Simulation summary

## FePd3 [R-3m]
DFT-HSE06 results
remark: doubtful: it includes the strain energy of another functional's geometry
formation energy: -0.23 eV per atom
expt.: FePd3 (Pm-3m): formation enthalpy = -63.99 kJ/mol (high-temperature direct synthesis calorimetry)

## Cr₂FeS₄ [C2/m]
DFT (LDA) results
remark: doubtful: it includes the strain energy of another functional's geometry
formation energy: -0.87 eV per atom
expt.: Cr2FeS4 (Fd-3m): formation enthalpy = -488 kJ/mol (at 298 K, by galvanic cell measurements)